First-principles data

r2SCAN+U gives hexagonal CsRb3Mg2V2F12 in #194 a largest atomic moment of 2.20 μB, a magnetisation of 0.00 T and a lead of parallel spins over the best other order of -58 meV per magnetic atom.
DFT-r2SCAN predicts that trigonal B6Sb in #164 has a bulk modulus of 42 GPa.
r2SCAN+rVV10 predicts that orthorhombic Cs3RbPtTe in #26 has a net magnetic moment of 0.0 μB/atom.
DFT-HSE06 predicts that ZrSn(BO3)2 in R-3 has a theoretical band gap of 4.5 eV.
DFT-r2SCAN gives tetragonal Mg2CdAs2 in #137 (without spin polarization) a density of 4.27 g/cm³ and a cohesive energy of 2.63 eV/atom.
DFT-r2SCAN predicts that monoclinic CsYCu2OI4 in #10 has a volume of 32 Å³/atom.
DFT-r2SCAN predicts that monoclinic OsSi2P4 in #8 has a density of 5.36 g/cm³, an energy above competing phases of 33 meV/atom and a cohesive energy of 4.81 eV/atom.
DFT-r2SCAN gives tetragonal RbLi2Mn2SiAs in #129 a bulk modulus of 27 GPa.
DFT-HSE06 predicts that tetragonal ZnAu2SiTe4 in #82 has a volume of 29 Å³/atom.
DFT-r2SCAN predicts that orthorhombic RhPdBi6 in #59 has a bulk modulus of 71 GPa.
DFT-r2SCAN gives hexagonal Pt3Ag3Ga in #187 a net magnetic moment of 0.0 μB/atom.
DFT-r2SCAN gives Sr5LaAlHf3Ge2O18 in P3 a volume of 12 Å³/atom.
In the lab, SiC (phase not stated) shows a density of 3.16 g/cm³ (ceramic, 293 K, sintered). In the lab, SiC (β (cubic), F-43m) shows a cohesive energy of 6.34 eV per atom. DFT-r2SCAN predicts that rhombohedral SiC in #166 has a density of 3.04 g/cm³ and a cohesive energy of 6.06 eV/atom.
DFT-r2SCAN predicts that CsTa2O5F in P41212 has a formation energy of -3.2 eV/atom.
the study of adsorption in HSE06+D4 (starting from r2SCAN+rVV10's structures) gives the rhombohedral Cu2MgSn3S8 (0001) surface in #166 (slab: large) an adsorption energy of CO by HSE06+D4 of -0.65 eV.
DFT-HSE06 predicts that triclinic (H3O)8NiSn3Cl24·32H2O in #2 has a theoretical band gap with spin-orbit coupling of 2.33 eV.
DFT-r2SCAN gives orthorhombic Pd2PtGe in #62 a bulk modulus of 168 GPa.
r2SCAN+rVV10 gives orthorhombic Cd2TeSe in #65 a net magnetic moment of 0.0 μB/atom.
r2SCAN+U gives LaVO4 in I41/a a formation energy of -3.2 eV/atom.
DFT-HSE06 predicts that Sr2ZnO3 in Pnma has a theoretical least direct gap of 4.05 eV.
r2SCAN+rVV10 gives orthorhombic La5Zn2O2 in #46 an elongation of the equilibrium shape of 1, a flatness of the equilibrium shape of 1.04, a share of the equilibrium shape on its main form of face of 15 %, a mean surface energy of the equilibrium shape of 1.00 J/m², a formation energy of a 5 nm particle of -1.266 eV per atom and a sphericity of the equilibrium shape of 0.97.
DFT-r2SCAN gives tetragonal PrCuAl3 in #107 a formation energy of -0.5 eV/atom.
r2SCAN+rVV10 predicts that monoclinic LuTe3 in #14 has a net magnetic moment of 0.0 μB/atom.
Experiment gives RbF (Fm-3m) a volume of 22.43 Å³/atom (diffraction). r2SCAN+rVV10 predicts that cubic RbF in #221 has a volume of 19 Å³/atom.